Calculated properties

Q: What does r2SCAN+D4 give for triclinic P₅N₅Cl₁₀ in P1?
A: The V/N is 24.2 Å³/atom.
In experiments on P5N5Cl10 (Pnma), the volume is 22.48 Å³/atom (120 K, diffraction).

Task: estimate the r2SCAN result for LaGaGe in P-6m2 (no spin).
Answer: V/N 23.3 Å³/atom